DFT results

* NaNbSe2 (space group P63/mmc), compare: elements: PBEsol GGA-PBEsol atomic volume 19.94 Å³ per atom, PBEsol formation energy -1.056 eV atom⁻¹; vs expt.: volume 20.10 Å³/atom (diffraction)
* LiPtAl2 (space group Fm-3m), compare: elements: PBEsol GGA-PBEsol atomic volume 13.76 Å³ per atom, PBEsol formation energy -0.829 eV atom⁻¹; vs expt.: volume 13.44 Å³/atom (diffraction)
* TiMoB4 (space group P6/mmm), compare: mixture: PBEsol GGA-PBEsol atomic volume 8.46 Å³ per atom, PBEsol formation energy -0.751 eV atom⁻¹
* Na2LiScO2(N3)2 (space group C2/m), compare: mixture: PBEsol GGA-PBEsol atomic volume 11.42 Å³ per atom, PBEsol formation energy -1.066 eV atom⁻¹
* Fr2GeRnF6 (space group I4/mmm), compare: mixture: PBEsol GGA-PBEsol atomic volume 23.90 Å³ per atom, PBEsol formation energy -2.447 eV atom⁻¹
* BeCN2 (space group I-4m2), compare: structure: PBEsol GGA-PBEsol atomic volume 9.40 Å³ per atom, PBEsol formation energy -0.488 eV atom⁻¹
* Pd2CuSn (space group Fm-3m), compare: mixture: PBEsol GGA-PBEsol atomic volume 15.10 Å³ per atom, PBEsol formation energy -0.414 eV atom⁻¹
* Li7Rh (space group Pmna), compare: mixture: PBEsol GGA-PBEsol atomic volume 15.63 Å³ per atom, PBEsol formation energy 0.001 eV atom⁻¹
* Ir3Si (space group I4/mcm), compare: mixture: PBEsol GGA-PBEsol atomic volume 13.58 Å³ per atom, PBEsol formation energy -0.408 eV atom⁻¹; vs expt.: formation enthalpy -36.7 kcal/mol (298 K)
* BeMnO2 (space group P-4m2), compare: mixture: PBEsol GGA-PBEsol atomic volume 8.90 Å³ per atom, PBEsol formation energy -1.994 eV atom⁻¹, largest magnetic moment on any atom in GGA-PBEsol 3.26 Bohr magnetons
* MgZnTi2O6 (space group R3), compare: mixture: PBEsol GGA-PBEsol atomic volume 10.21 Å³ per atom, PBEsol formation energy -2.750 eV atom⁻¹
* chromium arsenate (CrAsO4) (space group I41md), compare: structure: PBEsol GGA-PBEsol atomic volume 9.56 Å³ per atom, PBEsol formation energy -1.573 eV atom⁻¹, largest magnetic moment on any atom in GGA-PBEsol 2.11 Bohr magnetons; vs expt.: CrAsO4 (phase not stated): formation enthalpy -1062.1 kJ/mol (298.15 K)
* Pr3Pt3Bi4 (space group I-43d), compare: mixture: PBEsol (remark: 4f levels left out) GGA-PBEsol atomic volume 25.43 Å³ per atom, PBEsol formation energy -0.859 eV atom⁻¹
* Ta7Ni7B2P5 (space group Amm2), compare: mixture: PBEsol GGA-PBEsol atomic volume 12.11 Å³ per atom, PBEsol formation energy -0.793 eV atom⁻¹
* InAlN2 (space group I-42d), compare: mixture: PBEsol GGA-PBEsol atomic volume 12.70 Å³ per atom, PBEsol formation energy -0.705 eV atom⁻¹
* Mg2NbN3 (space group C2/m), compare: structure: PBEsol GGA-PBEsol atomic volume 10.32 Å³ per atom, PBEsol formation energy -1.119 eV atom⁻¹